First-principles data

At the SOGGA level, SrCaCdAsSb (Cmc2₁, No. 36) shows a calculated band-gap energy of 0.55 eV.
According to DFT (PBEsol), zinc blende AlP (F4̄3m, No. 216) (under biaxial strain of +1% in the (110) plane, other dimensions fixed) has a calculated band-gap energy of 1.43 eV. When unstrained AlP (F-43m) is measured, the band gap is 2.45 eV (300 K, indirect absorption edge).
At the hybrid DFT (HSE06) level, L12 Cu3Al (Pm-3m) shows a calculated band-gap energy of 0.00 eV.
According to LAK, Y₂S (P4/nmm, No. 129) (at the lattice parameters of Sc₂S) has a calculated band-gap energy of 0.00 eV.